Simulation summary

When Sn8PbSi (tin lead silicide) [I-4] (in the Sn8GeSi lattice) is calculated with r2SCAN+SOC, the density of states within about 0.2 eV of the Fermi level is 0.022 states/eV per atom.

We ran DFT (PBEsol) on InSnO2 (indium tin oxide) [R-3m] and found that its lowest optical phonon at the zone centre (negative if imaginary) is 46.24 cm⁻¹.

We ran hybrid DFT (HSE06) on intermetallic LaCoCd5 [P4/mmm] (in the LaCoIn5 lattice) (remark: doubtful: the cells may be in different spin or electronic states, so their differences needn't come from the stated change; without LO-TO splitting) and found that its highest zone-center phonon is 190 cm⁻¹.

We ran DFT (PBEsol) on TlVF6 [R-3m] (on the lattice of TlTaF6) and found that its theoretical smallest direct gap is 2.759 eV.

When Fr3AtI2Br3Cl3 [Cm] is calculated with HSEsol (remark: doubtful: it includes the strain energy of another functional's geometry), the energy of mixing from FrIBrCl and FrAtBrCl in the R3m structure is 0.091 meV/atom.

We ran PET-OMat-S (machine-learned potential) on AlN (aluminum nitride) [R3m] (uniaxial strain ε = +0.8% along [0001]) and found that its mean lattice thermal conductivity at 300 K is 189.3 W/(m K), its lattice thermal conductivity across the c axis at 300 K is 212.2 W/(m K) and its mean lattice thermal conductivity at 300 K with a single isotope of each element is 189.5 W/(m K). Experiment gives unstrained AlN (2H, P63mc) a thermal conductivity of 2.85 W/(cm K). Experiment gives unstrained AlN (P63mc) a thermal conductivity of 180 W/(m K) (ceramic, sintered).

We ran PBEsol on HSE06 bands+SOC on InS (indium sulfide) [Pnnm] ((001) biaxial strain, ε = +1.6%) and found that its electron mobility at 300 K (mean over directions) is 65.71 cm²/(V s), its electron mobility at 300 K (in the strained plane, on average) is 65.16 cm²/(V s), its electron mobility at 300 K (normal to the strained plane) is 66.80 cm²/(V s), its hole mobility at 300 K (mean over directions) is 52.79 cm²/(V s), its hole mobility at 300 K (in the strained plane, on average) is 55.02 cm²/(V s) and its hole mobility at 300 K (normal to the strained plane) is 48.33 cm²/(V s). Measurements on unstrained InS (Pnnm) find an electron mobility of 50 cm²/(V s) (single crystal, 295 K, Hall mobility, Hall effect).

We ran DFT (PBEsol) on InAlTe3 [R3c] and found that its shear modulus (Hill average) is 17.60 GPa, its Young's modulus (Hill average) is 47.49 GPa, its elastic constant C11 is 83.07 GPa, its elastic constant C12 is 46.25 GPa, its elastic constant C13 is 33.56 GPa and its elastic constant C33 is 80.42 GPa.

We ran DFT (r2SCAN) on Cd3HgS2Se2 [R3m] (+2% biaxial strain in the (10-10) plane) and found that its lattice constant c is 42.52 Å, its density is 5.692 g/cm³, its mean distance to the nearest neighbour is 2.601 Å, its shortest distance from Cd to its first shell of neighbours is 2.563 Å, its longest distance from Cd to its first shell of neighbours is 2.683 Å and its strain normal to the (10-10) plane is -2.215 %.

When Cs2RuBr2Cl4 [I4/mmm] is calculated with vdW-DF2, the volume is 32.7 Å³ per atom.

When Zn2Cd2SeTe3 [P3m1] is calculated with r2SCAN+rVV10, the hole mass (harmonic mean over directions) is 0.245 m_e.

We ran PET-OMat-S (machine-learned potential) on intermetallic MoRu7 [Cmm2] and found that its formation energy is -0.02 eV per atom.

When intermetallic Zr8LiPdAg2 [I4/mmm] (shear strain of +4.5% between the [100] and [001] directions) is calculated with hybrid DFT (HSE06), the theoretical band gap is 0.00 eV.

We ran hybrid DFT (HSE06) on intermetallic TaNbCo3Cu [R3m] (under biaxial strain of +3% in the (0001) plane, other dimensions fixed) and found that its lowest optical phonon at the zone centre (negative if imaginary) is -56.54 cm⁻¹.

We ran PET-MAD-S 1.6 (machine-learned potential) on HgZn2SSe2 [Cm] (remark: without LO-TO splitting) and found that its highest zone-center phonon is 293 cm⁻¹.

We ran SevenNet-l3i5 (machine-learned potential) on intermetallic CaLaNi [Cmcm] and found that its volume is 29.1 Å³ per atom.

We ran DFT (PBEsol) on Al2GaInSb2As2 [Cm] (uniaxial strain ε = +1.2% along [010]) and found that its lowest optical phonon at the zone centre (negative if imaginary) is 35.69 cm⁻¹.

We ran PBEsol+SOC on Ag4SnSb (silver tin antimonide) [P4/mmm] ((110) biaxial strain, ε = +1.5%) and found that its density of states within about 0.2 eV of the Fermi level is 0.341 states/eV per atom.

When intermetallic CoPd8 [I4/mmm] is calculated with DFT (r2SCAN), the volume is 14.6 Å³ per atom.

We ran DFT (r2SCAN) on SnCsTe2S [P1] and found that its bulk modulus is 13 GPa.

We ran mTASK on ZnSiN2 [R3m] and found that its hole mass (harmonic mean over directions) is 0.700 m_e.

We ran r2SCAN+D3(BJ) on YGa3N4 (yttrium gallium nitride) [Pmm2] and found that its formation energy is -0.84 eV per atom.

When intermetallic CaAl2Cu4 [I4/mmm] is calculated with PET-OMAD-S (machine-learned potential) (remark: without LO-TO splitting), the highest zone-center phonon is 455 cm⁻¹.

When PtTe (platinum telluride) [P63/mmc] is calculated with r2SCAN-L, the volume is 22.3 Å³ per atom. As measured, it has a volume of 19.93 Å³/atom (diffraction).